crystal & symmetry & case & functional & remark & result & measured \\
\hline
γ-SnF2 & P41212 & +1.5% uniaxial strain along [001] & DFT (LDA) & - & m$_{h}$* (harmonic average over directions) 1.851 mₑ & - \\
GeSi$_{5}$N$_{8}$ & Pm, #6 & (100)-plane biaxial strain: -1.2% & DFT (LDA) & - & calculated electronic band gap 4.09 eV & - \\
α-GeTe & - & (0001)-plane biaxial strain: -1.5% & DFT-PBEsol & without LO-TO splitting & highest-frequency Γ mode without LO–TO splitting 128 cm^-1 & unstrained GeTe (rhombohedral, R3m): highest zone-centre phonon = 140 cm⁻¹ (A1 mode, Raman) \\
Pb3HfNb2O9 & Cmmm & - & DFT-PBEsol & - & ρ$_{calc}$ 9.339 g/cm³; avg. NN distance r$_{NN}$ 2.181 Å; a-axis length 5.787 Å; unit-cell edge length b 17.12 Å; c 4.056 Å; average nearest-neighbor distance at the 6-coordinate Nb site 2.019 Å & - \\
SrTiNi$_{2}$As$_{2}$ & R3m, #160 & in the SrTiNi$_{2}$Sb$_{2}$ lattice & vdW-DF-cx & - & electronic DOS in a window of about ±0.2 eV centered on the Fermi energy 0.321 states/eV per atom & - \\
Ba$_{2}$TiSnO$_{6}$ & Fm$\bar{3}$m, #225 & - & DFT-PBEsol & - & cell volume per atom 13.3 Å^3/atom & - \\
beta-pyrochlore CsOs$_{2}$O$_{6}$ & - & (001)-plane biaxial strain: +3% & DFT-PBE & - & electronic DOS in a window of about ±0.4 eV centered on the Fermi energy 0.657 states/eV per atom; strain energy 20.32 meV atom⁻¹; average in-plane stress (tensile positive) 6.915 GPa & - \\
ScInSe$_{2}$Te & - & nanosheet & PET-OMat-S (machine-learned potential) & without LO-TO splitting & highest-frequency Γ mode without LO–TO splitting 243 cm^-1 & - \\
ZnZrH$_{6}$ & R$\bar{3}$m, #166 & at p = 20 GPa & r²SCAN+rVV10 & doubtful & electronic DOS in a window of about ±0.2 eV centered on the Fermi energy 0.029 states/eV per atom & - \\
hexagonal ZnS & - & - & DFT-PBE & without LO-TO splitting & highest-frequency Γ mode without LO–TO splitting 321 cm^-1 & ZnS (F-43m): highest zone-centre phonon = 277 cm⁻¹ (Raman scattering at room temperature) \\
In$_{4}$Al$_{3}$P$_{3}$As$_{4}$ & R3m, #160 & (0001)-plane biaxial strain: +1% & PET-OMat-S (machine-learned potential) & - & cell volume per atom 25.9 Å^3/atom & - \\
SnO & Cmc2$_{1}$, #36 & - & DFT (r2SCAN) & - & calculated electronic band gap 1.61 eV & SnO (P4/nmm): band gap = 0.7 eV \\
LiCr$_{3}$O$_{8}$ & Pnnm, #58 & - & DFT (r2SCAN) & not the ground state & calculated electronic band gap 1.31 eV & - \\
GaAl$_{4}$P$_{5}$ & I$\bar{4}$, #82 & - & RPBE & doubtful: it includes the strain energy of another functional's geometry & formation energy -0.58 eV/atom & - \\
Ni$_{3}$TeO$_{6}$ & R3, #146 & - & SevenNet-l3i5 (machine-learned potential) & - & cell volume per atom 10.7 Å^3/atom & volume = 10.37 Å³/atom (292 K, diffraction) \\
B$_{5}$P$_{3}$As$_{2}$ & R3m, #160 & uniaxial strain ε = -3% along [0001] & DFT (LDA) & - & cell volume per atom 11.8 Å^3/atom & - \\
Cs2Au2I3Cl3 & Fmm2 & -1.2% uniaxial strain along [001] & HSE06@PBE & - & calculated minimum direct band gap 1.106 eV & - \\
Ge$_{2}$ZrHfO$_{6}$ & P4/mmm, #123 & - & DFT (r2SCAN) & doubtful & m$_{h}$* (harmonic average over directions) 1.613 mₑ & - \\
Cd$_{4}$SSe$_{2}$Te & Cm, #8 & uniaxial strain ε = -2% along [010] & DFT-PBE & - & cell volume per atom 29.8 Å^3/atom & - \\
Ba$_{2}$SrZr$_{2}$SnO$_{9}$ & P3m1, #156 & - & PBE0@PBE & - & calculated electronic band gap 6.51 eV & - \\
BiSbSe$_{3}$ & - & nanosheet & HSE06@PBE & - & calculated electronic band gap 1.12 eV & - \\
CdMnCl4 & - & sheet, +2.4% biaxial strain in its plane & PBEsol+U & - & E$_{vac}$ − E$_{CBM}$ 3.93 eV & - \\
MnSi & P2$_{1}$3, #198 & in the RhSi lattice & hybrid DFT (HSE06) & - & largest single-site spin moment (m$_{max}$) 3.214 μB & unstrained MnSi (cubic B20, P213): ordered moment = 0.4 μB (for Mn, helimagnetic ordered state) \\
TeO2Se & P4/mmm & - & PBEsol+U & - & cell volume per atom 20.8 Å^3/atom & - \\